formula & space group & case & functional & elastic constant C33 [GPa] & elastic constant C44 [GPa] & elastic constant C66 [GPa] & expt. \\
\hline
ε-iron monosilicide & P2_13 & - & rVV10 & 378 & 152 & 152 & C44 = 125.2 GPa (single crystal, 300 K) \\
calcite-type magnesium carbonate & - & - & r2SCANh & 163 & 60.6 & 98.1 & C33 = 156 GPa (magnesite), C44 = 54.8 GPa (magnesite), C66 = 93 GPa (Brillouin scattering) \\
A-lanthanum(III) oxide & - & - & r2SCAN0 & 140 & 68.3 & 46.2 & - \\
NbFeSb & F-43m & - & PBE+U & 316 & 67.3 & 67.3 & - \\
orthorhombic chromium(III) oxide chloride & Pmmn & - & BEEF-vdW & 26.4 & 8.2 & 52.0 & - \\
NaNO2 & Imm2 & - & HSE06+D3 & 73.0 & 15.0 & 10.4 & - \\
orthorhombic barium ruthenium oxide (Ba4Ru3O10) & Cmce & - & BLYP & 117 & 44.7 & 26.6 & - \\
orthorhombic cadmium monoantimonide & Pbca & - & r2SCAN+D4 & 77.4 & 14.7 & 24.0 & - \\
Ta2AlC MAX phase & P63/mmc & - & MS2 & 348 & 166 & 119 & - \\
rock-salt thulium(II) telluride & Fm-3m & 4f electrons not frozen in the core & r2SCAN+U & 101 & 21.3 & 21.3 & C44 = 18.6 GPa (single crystal, 300 K) \\
CsCl-type caesium iodide & Pm-3m & - & rVV10 & 27.3 & 8.7 & 8.7 & C44 = 8.25 GPa (single crystal, 4.2 K) \\
rock-salt rubidium fluoride & Fm-3m & - & r2SCANh & 66.0 & 9.3 & 9.3 & C44 = 9.1 GPa (rock salt, single crystal) \\
yttrium aluminum garnet (Y3Al5O12) & - & - & optB86b-vdW & 316 & 107 & 107 & C44 = 115 GPa (ultrasonic velocities) \\
rock-salt rubidium bromide & Fm-3m & - & HSEsol & 34.5 & 4.2 & 4.2 & C44 = 3.84 GPa (300 K) \\
spinel zinc gallium oxide & - & - & AM05 & 252 & 111 & 111 & - \\
rock-salt strontium monotelluride & - & - & RPBE & 64.6 & 14.6 & 14.6 & - \\
skutterudite cobalt triarsenide & - & - & DFT-PBEsol & 272 & 82.9 & 82.9 & - \\
cubic BGO & I-43d & - & PBE0 & 109 & 43.4 & 43.4 & C44 = 43.6 GPa (single crystal, 298 K) \\
colquiriite-type lithium strontium aluminum fluoride & - & - & BEEF-vdW & 94.8 & 38.8 & 30.8 & - \\
half-Heusler ErPdSb & - & - & rev-vdW-DF2 & 152 & 50.0 & 50.0 & - \\
wurtzite silver(I) iodide & - & - & r2SCAN+rVV10 & 42.7 & 3.4 & 3.5 & C33 = 35.4 GPa (wurtzite, 298 K), C44 = 3.73 GPa (β, single crystal, 298 K, constant electric field), C66 = 3.99 GPa (wurtzite, 298 K) \\
alpha-titanium & - & - & hybrid DFT (HSE06) & 229 & 74.0 & 70.5 & C33 = 181 GPa (hcp alpha, single crystal, ultrasonic), C44 = 46.7 GPa (single crystal, 300 K), C66 = 35.2 GPa (hexagonal, single crystal, 298 K) \\
hexagonal rhenium carbide (Re2C) & P6_3/mmc & - & BLYP & 840 & 213 & 222 & - \\
hexagonal Mn-Sn compound Mn3Sn & P6_3/mmc & - & DFT-PBEsol & 319 & 36.8 & 87.0 & C33 = 165.3 GPa (hexagonal kagome, antiferromagnetic, single crystal, 300 K, resonant ultrasound spectroscopy), C44 = 52 GPa (hexagonal kagome, antiferromagnetic, single crystal, 300 K, resonant ultrasound spectroscopy), C66 = 50.8 GPa (hexagonal kagome, antiferromagnetic, single crystal, 300 K, resonant ultrasound spectroscopy) \\